Calculated properties

orthorhombic SnTi3O8 in #71 was studied in DFT-r2SCAN, where its highest mode slope equals 5.5 cm-1/GPa, its highest mode Gruneisen parameter equals 1.54, its least Gruneisen parameter of modes from 50 cm-1 equals -5.3 and its bulk modulus equals 223 GPa.
cubic Co7Ti4Ge6 in #229 was studied in DFT-r2SCAN, where its highest mode slope equals 3.3 cm-1/GPa, its highest mode Gruneisen parameter equals 1.69, its least Gruneisen parameter of modes from 50 cm-1 equals 0.8 and its bulk modulus equals 173 GPa.
Within DFT-r2SCAN, monoclinic SrCuSe2O6 in #15 is found to have a highest mode slope of 3.1 cm-1/GPa, a highest mode Gruneisen parameter of 0.17, a least Gruneisen parameter of modes from 50 cm-1 of 0.15 and a bulk modulus of 45 GPa.
tetragonal Al4FeMn3 in #123 was studied in DFT-r2SCAN, where its highest mode slope equals 5.7 cm-1/GPa, its highest mode Gruneisen parameter equals 1.78, its least Gruneisen parameter of modes from 50 cm-1 equals 0.7 and its bulk modulus equals 105 GPa.
monoclinic Ti5HfN5 in #12 was studied in DFT-r2SCAN, where its highest mode slope equals 3.2 cm-1/GPa, its highest mode Gruneisen parameter equals 1.20, its least Gruneisen parameter of modes from 50 cm-1 equals 0.45 and its bulk modulus equals 246 GPa.
Within r²SCAN+U, triclinic V2LuO6 in #2 is found to have a highest mode slope of 0.1 cm-1/GPa, a highest mode Gruneisen parameter of 0.01 and a bulk modulus of 105 GPa.
Within r²SCAN+U, double perovskite MnNiY2O6 is found to have a highest mode slope of 5.2 cm-1/GPa, a highest mode Gruneisen parameter of 1.56, a least Gruneisen parameter of modes from 50 cm-1 of 0.83 and a bulk modulus of 194 GPa.
Within DFT-r2SCAN, monoclinic Ag2VO6P in #12 is found to have a highest mode slope of 4.8 cm-1/GPa, a highest mode Gruneisen parameter of 0.32, a least Gruneisen parameter of modes from 50 cm-1 of 0.07 and a bulk modulus of 69 GPa.
Within r²SCAN+U, orthorhombic FeMg3Si2O8 in #26 is found to have a highest mode slope of 5.2 cm-1/GPa, a highest mode Gruneisen parameter of 0.70, a least Gruneisen parameter of modes from 50 cm-1 of 0.11 and a bulk modulus of 133 GPa. Experiment gives Mg1.5Fe0.5SiO4 (alloy, wadsleyite, Imma) a bulk modulus of 173 GPa (298 K, isothermal).
Within DFT-r2SCAN, rock-salt ZnO in #225 is found to have a highest mode slope of 5.2 cm-1/GPa, a highest mode Gruneisen parameter of 4.16, a least Gruneisen parameter of modes from 50 cm-1 of 4.16 and a bulk modulus of 193 GPa. Experimentally, it has a bulk modulus of 191 GPa (powder, 300 K, X-ray P-V-T Birch-Murnaghan fit).
Within DFT-r2SCAN, ullmannite-type IrBiS is found to have a highest mode slope of 3.1 cm-1/GPa, a highest mode Gruneisen parameter of 1.31, a least Gruneisen parameter of modes from 50 cm-1 of 0.8 and a bulk modulus of 137 GPa.
cubic ZnSc3N in #221 was studied in DFT-r2SCAN, where its highest mode slope equals 8.0 cm-1/GPa, its highest mode Gruneisen parameter equals 1.92, its least Gruneisen parameter of modes from 50 cm-1 equals 0.1 and its bulk modulus equals 113 GPa.